Simulation summary

| crystal | space group | system | theory | remark | result | experiment |
|---|---|---|---|---|---|---|
| paratellurite (TeO2) | - | - | MACE-MPA-0 (machine-learned potential) | - | cell volume per atom 16 Å³ per atom | volume 14.70 Å³/atom (diffraction) |
| cubic Cs2SiF6 | Fm-3m, cubic | - | r2SCAN | - | lattice parameter a 8.885 Å | a = 8.88 Å (K2PtCl6 type) |
| alpha2-Ti3Ga | - | neutral vacant Ga site, supercell size: 24 atoms | r2SCAN | - | average displacement of first-nearest-neighbor atoms away from the defect site 0.023 Å; maximum change in position of a host atom 0.052 Å | - |
| MnSb2F12 | - | Sb-site Sn in a sheet, with 16.7% tin | PBEsol+U | - | total spin moment per cell 14 μB; largest local magnetic moment (spin contribution) 4.683 μB | - |
| monoclinic In2ScAlN4 | Pm, monoclinic | N-site O (next to 3 In and 1 Sc), with 25% oxygen | mBJ | - | calculated largest energy gap near the Fermi level 1.237 eV; calculated E_gap (HOMO-LUMO) 0.000 eV | - |
| hexagonal close-packed Ru | - | neutral monovacancy, pure-element reservoirs, 36-atom supercell | PET-OMAD-S (machine-learned potential) | - | E_f 3.0 eV | - |
| orthorhombic HfZrN2 | Pmmn, orthorhombic | (100) face, thickness t = 4.7 Å | PBE | doubtful: it includes the strain energy of another functional's geometry | surface energy γ 2.5 J/m^2 | - |
| rhombohedral MgCdTi2O6 | R3, rhombohedral | neutral Cd-on-Ti antisite (site 1 of 2), supercell size: 40 atoms | PBEsol | - | total spin moment per cell 1.999 μB; largest local magnetic moment (spin contribution) 0.268 μB | - |